Computed values

InAuYb (P-62m, #189) / r2SCAN / volume: 23.0 Å³/atom; vs experimental value: volume 23.02 Å³/atom (diffraction)
PtSrGe (Pnma, #62) / r2SCAN / share of sunlight that a flat surface absorbs: 45 % / plasmonic quality −ε1/ε2 at 633 nm: 0.21 / reflectance at 633 nm: 48 % / transmittance of daylight through a film 10 nm thick: 45 % / contrast of the reflectance between polarisations at 633 nm: 20 points
CuZrSi (I4/mmm, #139) / r2SCAN / volume: 15.6 Å³/atom
NaCu3TiSe4 (P-43m), temperature: 600, doping: 21 / a relaxation time of 10 fs in r2SCAN with spin-orbit coupling / peak power factor with electrons at 600 K for 10 fs: 27.0 μW/(cm K²) / peak power factor with holes at 600 K for 10 fs: 35.7 μW/(cm K²)
zincblende LiI / r2SCAN / electronic permittivity: 3.07; vs experimental value: LiI (Fm-3m): electronic permittivity 3.82 (square of refractive index, labelled sodium D line)
Hg2SnF4 (I4/mmm) / r2SCAN / volume: 23.3 Å³/atom
PbIn4Ba6 (P4/mmm, #123) / r2SCAN / density: 5.33 g/cm³ / energy above competing phases: 83 meV/atom / cohesive energy: 2.78 eV/atom / states at Fermi level: 0.70 per eV per atom
RuTe2 (Pa-3), temperature: 300 / r2SCAN / share of the heat-carrying phonons' scattering that is by four-phonon collisions at 300 K by the Boltzmann equation in r2SCAN: 5 % / free path beyond which half of the heat is carried at 300 K by the Boltzmann equation in r2SCAN: 58.4 nm
SnGeF4 (P21, #4) / rev-vdW-DF2 / net moment: 0.00 μB/atom
A15 Ta3Sb / r2SCAN+rVV10 / net moment: 0.00 μB/atom
ZnSr2SiC6 (P-6m2, #187) / r2SCAN / energy of formation: -0.25 eV/atom
LiRh4AlGe2 (R-3m) / r2SCAN / phonon-limited resistivity at 300 K along the best direction in r2SCAN: 9.85 μΩ cm / ratio of the highest to the lowest resistivity by direction in r2SCAN: 1.11 / phonon-limited resistivity at 77 K by Ziman's formula: 1.56 μΩ cm / rise of the phonon-limited resistivity with temperature at 300 K in r2SCAN: 0.365 % per K / Drude lifetime of the electrons at 300 K in r2SCAN: 22.7 fs / plasma energy in r2SCAN: 4.60 eV